Compound, Space group, System, Theory, Unit-cell parameter a [Å], b-axis lattice constant [Å], Lattice constant c [Å], Mass density [g/cm^3], Average nearest-neighbour interatomic distance [Å], Shortest Mg–neighbor distance in the first coordination shell [Å], measured
forsterite (Mg2SiO4), Pnma, -0.75% uniaxial strain along [100], r2SCAN, 10.09, 5.973, 4.753, 3.263, 1.753, 2.031, "Mg2SiO4 (Pnma): a = 10.213, b = 5.985, c = 4.752 Å (295 K, diffraction, on the paper's own axes); unstrained Mg2SiO4 (olivine, Pnma): density = 3.21 g/cm³"